First-principles data

[SCAN+rVV10] orthorhombic Sr2Ru4Ge2AsP (space group Amm2, No. 38): energy of formation = -0.76 eV/atom
[PBEsol] rhombohedral LaYBi2 (space group R-3m, No. 166): calculated band gap = 0.00 eV
[HSE06] hexagonal MnPd5 (space group P-62m, No. 189) (remark: not the ground state): net moment = 0.99 μB/atom
[LDA] cubic PtRu3 (space group Pm-3m, No. 221) (remark: without LO-TO splitting): top optical phonon = 198 cm-1
[LDA] rock-salt TiN (space group Fm-3m): density of states within about 0.4 eV of the Fermi level = 0.399 states/eV per atom, shear modulus (Hill average) = 216.2 GPa, Young's modulus (Hill average) = 529.2 GPa, elastic constant C11 = 708.1 GPa, elastic constant C12 = 124.6 GPa, elastic constant C44 = 176.7 GPa; vs measured: shear modulus 173 GPa (Brillouin scattering), Young's modulus 450 GPa (298 K), C11 625 GPa (cubic), C12 171 GPa (cubic), C44 163 GPa (cubic)
[r2SCAN] orthorhombic scandium monogermanide (space group Cmcm, No. 63), +3% shear strain between [001] and [100] (remark: without LO-TO splitting): top optical phonon = 278 cm-1
[r²SCAN+rVV10] IrNiCuAl3 (space group P4mm): density of states within about 0.2 eV of the Fermi level = 0.207 states/eV per atom
[PBEsol] monoclinic Sc4Ga3Si5 (space group Cm, No. 8): volume = 16.7 Å³/atom
[LDA] tetragonal BaSrF2Br2 (space group P4mm, No. 99) (remark: doubtful: it includes the strain energy of another functional's geometry): energy of formation = -3.39 eV/atom
[HSEsol] Ga4TeSeS2 (space group Cm), +1% biaxial strain in the (100) plane: calculated smallest direct gap = 1.419 eV
[HSE06] Mg2SeTe (space group R-3m), at 4 GPa: calculated band gap = 1.17 eV
[r2SCAN] NaLuO2 (space group P63/mmc): calculated band gap = 4.11 eV
[PBEsol] monoclinic PbZn3TeSe2S (space group Pm, No. 6): volume = 25.3 Å³/atom
[r²SCAN+D3(BJ)-ATM] trigonal Rb6OTe2 (space group P-3m1, No. 164): lowest optical phonon at the zone centre (negative if imaginary) = 29.42 cm⁻¹, mean electronic relative permittivity = 3.725, long-wavelength refractive index (mean over directions) = 1.930
[PBEsol] monoclinic Sr4ZnCdP2As2 (space group Pm, No. 6): volume = 27.9 Å³/atom
[TASK] trigonal Sr2MgTe3 (space group P-3m1, No. 164): calculated smallest direct gap = 3.803 eV
[GW (G₀W₀@PBEsol)] fluorite-type cobalt disilicide: density of states within about 0.2 eV of the Fermi level = 0.362 states/eV per atom, mean Fermi velocity = 6.917 10⁵ m/s
[PBEsol] rhombohedral HfMoGe2 (space group R-3m, No. 166): elastic Debye temperature = 286.2 K
[optPBE-vdW] NaAuBaTe2 (space group P2/c): mean electron mass = 0.39 m_e
[DD-PBE0+SOC] kesterite copper zinc germanium sulfide, +3% biaxial strain in the (100) plane: calculated band gap = 1.52 eV; vs measured: unstrained Cu2ZnGeS4 (I-4): band gap 2.25 eV (single crystal, spectroscopic ellipsometry at room temperature)
[PET-MAD-S 1.6 (machine-learned potential)] Sc2GeTe (space group R-3m): elastic constant C44 = 53.15 GPa, Poisson's ratio (Hill average) = 0.192, longitudinal speed of sound in a polycrystal = 4.959 km/s, transverse speed of sound in a polycrystal = 3.063 km/s, elastic Debye temperature = 352.0 K
[LDA] trigonal PbAg2S2 (space group P-3m1, No. 164) (remark: doubtful: the gap is so narrow that the bands may be crossed or inverted): calculated band gap = 0.11 eV
[HSE06+D3(BJ)] orthorhombic SbAsS2F2 (space group Pmn21, No. 31): lowest optical phonon at the zone centre (negative if imaginary) = -205.0 cm⁻¹
[PBEsol] cubic TiNH (space group F-43m, No. 216) (remark: without LO-TO splitting): top optical phonon = 1104 cm-1
[HSE06] monoclinic Mg2Zn3CdSe4Te2 (space group Cm, No. 8): calculated band gap = 1.50 eV
[PBEsol] TiMoHfC3 (space group P3m1): bulk modulus = 183 GPa
[PET-OMAD-S (machine-learned potential)] trigonal B2Al4AsSb5 (space group P3m1, No. 156), +2.25% shear strain between [0001] and [1-100]: energy relative to the unstrained cell = 0.988 meV/atom, shear stress = 0.588 GPa
[PBEsol] 2H-cuprous aluminate, +1.6% biaxial strain in the (10-10) plane, other dimensions held: calculated smallest direct gap = 2.451 eV
[PBEsol] YCd2SbO6 (space group R3): volume = 13.1 Å³/atom
[LAK] CaMoAsO6 (space group P312) (remark: doubtful: it includes the strain energy of another functional's geometry): energy of formation = -2.22 eV/atom
[PBEsol] hexagonal NbIrZn (space group P-6m2, No. 187): resistivity times mean free path, ρλ (mean over directions) = 8.996 10⁻¹⁶ Ω m², resistivity times mean free path, ρλ (in the basal plane) = 10.65 10⁻¹⁶ Ω m², resistivity times mean free path, ρλ (along c) = 6.862 10⁻¹⁶ Ω m², Poisson's ratio (Hill average) = 0.367, longitudinal speed of sound in a polycrystal = 4.952 km/s, transverse speed of sound in a polycrystal = 2.272 km/s
[HSE06+D3(BJ)] trigonal Zr3SSe5 (space group P3m1, No. 156), +1% biaxial strain in the (0001) plane: calculated smallest direct gap = 1.421 eV, energy relative to the unstrained cell = 2.180 meV/atom, mean in-plane stress, positive in tension = 1.471 GPa